{"compound": "ordered Cd0.375Hg0.125Zn0.5S", "space_group": "Pm", "method": "r²SCAN", "a [Å]": 6.915, "lattice parameter b [Å]": 3.967, "unit-cell parameter c [Å]": 13.28}
{"compound": "L12 Fe3Ga", "system": "Pt dopant on a Fe site, 4.17% Pt doping", "method": "r²SCAN", "a [Å]": 3.660, "average of the 12 shortest interatomic distances from the doping site [Å]": 2.631, "relative variation of the volume per atom [%]": 1.536}
{"compound": "Cd4MgTe6Zn", "space_group": "P3m1", "method": "r²SCAN", "a [Å]": 4.564, "unit-cell parameter c [Å]": 22.55}
{"compound": "SnTi3", "space_group": "Pm-3m", "system": "Pt dopant on a Ti site, substituted fraction x = 1/24", "method": "r²SCAN", "a [Å]": 4.148, "average of the 12 shortest interatomic distances from the doping site [Å]": 2.914, "relative variation of the volume per atom [%]": -0.475}
{"compound": "Nb4RhTi4", "space_group": "I4/mmm", "method": "r²SCAN", "a [Å]": 9.730, "unit-cell parameter c [Å]": 3.204}
{"compound": "OSbSe", "system": "Te dopant on a Sb site in a sheet, substituted fraction x = 1/10", "method": "GGA-PBEsol", "a [Å]": 3.712, "lattice parameter b [Å]": 14.65, "thickness excluding van der Waals radii [Å]": 2.201, "average of the 3 shortest interatomic distances from the doping site [Å]": 1.998, "relative variation of the area per atom [%]": 1.367}
{"compound": "Ag2Ba4Ga", "space_group": "R-3m", "system": "Pt dopant on an Ag site, substituted fraction x = 1/8", "method": "r²SCAN", "a [Å]": 5.764, "unit-cell parameter c [Å]": 27.90, "average of the 8 shortest interatomic distances from the doping site [Å]": 3.377, "relative variation of the volume per atom [%]": -1.764}
{"compound": "scheelite-type dysprosium vanadate", "method": "GGA-PBEsol", "a [Å]": 5.010, "unit-cell parameter c [Å]": 11.13, "crystal density [g/cm^3]": 6.595, "average nearest-neighbor distance [Å]": 1.826, "shortest interatomic distance [Å]": 1.724, "experimental value": "a = 5.041, c = 11.269 Å (powder, X-ray diffraction)"}
{"compound": "ScZnGaO4", "space_group": "Imma", "method": "r²SCAN", "a [Å]": 5.967, "lattice parameter b [Å]": 6.118, "unit-cell parameter c [Å]": 8.510}
{"compound": "C15 Cr2Nb", "system": "Zr dopant on a Cr site, substituted fraction x = 1/16", "method": "r²SCAN", "a [Å]": 6.987, "average of the 6 shortest interatomic distances from the doping site [Å]": 2.605, "relative variation of the volume per atom [%]": 3.210}
{"compound": "Ga5InSb6", "space_group": "P1", "system": "Zn dopant on an In site, substituted fraction x = 1/4", "method": "r²SCAN", "a [Å]": 4.366, "lattice parameter b [Å]": 7.572, "unit-cell parameter c [Å]": 11.56, "average of the 4 shortest interatomic distances from the doping site [Å]": 2.606, "relative variation of the volume per atom [%]": -1.192}
{"compound": "Ga7AlN6P2", "space_group": "P3m1", "system": "S substituting for P (next to 1 Al and 3 Ga), 1 in 8", "method": "r²SCAN", "a [Å]": 3.328, "unit-cell parameter c [Å]": 22.10, "average of the 4 shortest interatomic distances from the doping site [Å]": 2.313, "relative variation of the volume per atom [%]": 0.253}
{"compound": "As4Ca2CuPt3", "space_group": "C222", "system": "Pb dopant on an As site (site 2 of 3), substituted fraction x = 1/12", "method": "r²SCAN", "a [Å]": 6.066, "lattice parameter b [Å]": 6.066, "unit-cell parameter c [Å]": 10.48, "average of the 4 shortest interatomic distances from the doping site [Å]": 2.737, "relative variation of the volume per atom [%]": 1.852}
{"compound": "Al3AsPSb", "space_group": "C222", "method": "HSE06", "a [Å]": 5.772, "lattice parameter b [Å]": 17.31, "unit-cell parameter c [Å]": 5.773}
{"compound": "Y3Zn11", "space_group": "C2/m", "method": "r²SCAN", "a [Å]": 13.51, "lattice parameter b [Å]": 8.852, "unit-cell parameter c [Å]": 4.322}
{"compound": "InLa4Rh", "space_group": "C2/c", "method": "r²SCAN", "a [Å]": 9.028, "lattice parameter b [Å]": 14.62, "unit-cell parameter c [Å]": 6.260}
{"compound": "VPt3Se6Te2", "space_group": "P-3m1", "method": "r2SCAN+rVV10", "a [Å]": 3.785, "unit-cell parameter c [Å]": 21.21}
{"compound": "Hf2MoSi2Ta", "space_group": "Pmc21", "system": "Nb dopant on a Ta site, substituted fraction x = 1/4", "method": "r²SCAN", "a [Å]": 3.532, "lattice parameter b [Å]": 8.308, "unit-cell parameter c [Å]": 6.938, "average of the 6 shortest interatomic distances from the doping site [Å]": 2.662, "relative variation of the volume per atom [%]": 0.107}
{"compound": "Mg3GaAlN4", "space_group": "Cc", "system": "In substituting for Al, 1 in 4", "method": "HSE06", "a [Å]": 10.44, "lattice parameter b [Å]": 7.078, "unit-cell parameter c [Å]": 5.605, "average of the 4 shortest interatomic distances from the doping site [Å]": 2.137, "relative variation of the volume per atom [%]": 4.276}
{"compound": "ordered W0.5Mo0.5S1.75Te0.25", "space_group": "Pm", "system": "Fe dopant on a Mo site (next to 5 S and 1 Te), substituted fraction x = 1/4", "method": "r2SCAN+D3(BJ)", "a [Å]": 5.528, "lattice parameter b [Å]": 3.227, "unit-cell parameter c [Å]": 12.71, "average of the 6 shortest interatomic distances from the doping site [Å]": 2.409, "relative variation of the volume per atom [%]": -0.218}
{"compound": "IrLaSn", "space_group": "P31m", "method": "r²SCAN", "a [Å]": 7.513, "unit-cell parameter c [Å]": 4.244}
{"compound": "tantalum mononitride (TaN)", "space_group": "I41md", "method": "r²SCAN", "a [Å]": 2.901, "unit-cell parameter c [Å]": 10.24}
{"compound": "LaCu4In", "space_group": "F-43m", "system": "Y substituting for La, 25% Y", "method": "r²SCAN", "a [Å]": 7.319, "average of the 16 shortest interatomic distances from the doping site [Å]": 3.020, "relative variation of the volume per atom [%]": -1.755}
{"compound": "Al2In4N5P", "space_group": "P3m1", "system": "C dopant on a N site (site 5 of 5), substituted fraction x = 1/15", "method": "r²SCAN", "a [Å]": 3.505, "unit-cell parameter c [Å]": 17.36, "mean dopant–nearest-neighbour distance [Å]": 1.899, "relative variation of the volume per atom [%]": 0.199}
{"compound": "Ba2Ag2Se3", "space_group": "P-1", "system": "Pb substituting for Ag (site 2 of 2), 1 in 8", "method": "r²SCAN", "a [Å]": 4.424, "lattice parameter b [Å]": 8.532, "unit-cell parameter c [Å]": 11.56, "average of the 6 shortest interatomic distances from the doping site [Å]": 3.099, "relative variation of the volume per atom [%]": 2.784}
{"compound": "Co2Fe3Ni7", "space_group": "Pm", "system": "Ag dopant on a Ni site (site 3 of 4), substituted fraction x = 1/14", "method": "GGA-PBEsol", "a [Å]": 4.985, "lattice parameter b [Å]": 3.501, "unit-cell parameter c [Å]": 7.855, "average of the 12 shortest interatomic distances from the doping site [Å]": 2.551, "relative variation of the volume per atom [%]": 2.596}
{"compound": "Al2MnTi", "space_group": "P4/mmm", "method": "GGA-PBEsol", "a [Å]": 2.772, "unit-cell parameter c [Å]": 7.403}
{"compound": "Cu15In4", "space_group": "P4/mmm", "system": "Pb substituting for In (site 1 of 2), 25% Pb", "method": "r²SCAN", "a [Å]": 3.845, "unit-cell parameter c [Å]": 18.04, "average of the 12 shortest interatomic distances from the doping site [Å]": 2.750, "relative variation of the volume per atom [%]": 1.799}
{"compound": "As6BGaIn4", "space_group": "P1", "method": "r²SCAN", "a [Å]": 4.090, "lattice parameter b [Å]": 8.178, "unit-cell parameter c [Å]": 9.350}
{"compound": "zinc-blende CdSe", "space_group": "F-43m", "system": "Sn substituting for Se, 1 in 16", "method": "r²SCAN", "a [Å]": 6.167, "average of the 4 shortest interatomic distances from the doping site [Å]": 2.805, "relative variation of the volume per atom [%]": 1.634}
{"compound": "La2W2O9", "space_group": "P-1", "system": "Gd substituting for La (site 1 of 2), 1 in 4", "method": "GGA-PBEsol", "a [Å]": 6.924, "lattice parameter b [Å]": 7.189, "unit-cell parameter c [Å]": 7.373, "average of the 9 shortest interatomic distances from the doping site [Å]": 2.511, "relative variation of the volume per atom [%]": -1.060}
{"compound": "Bi3BrO4", "space_group": "P4/mmm", "system": "Ge dopant on a Bi site (8-fold site), substituted fraction x = 1/12", "method": "r²SCAN", "a [Å]": 3.938, "unit-cell parameter c [Å]": 9.464, "average of the 8 shortest interatomic distances from the doping site [Å]": 2.579, "relative variation of the volume per atom [%]": 0.704}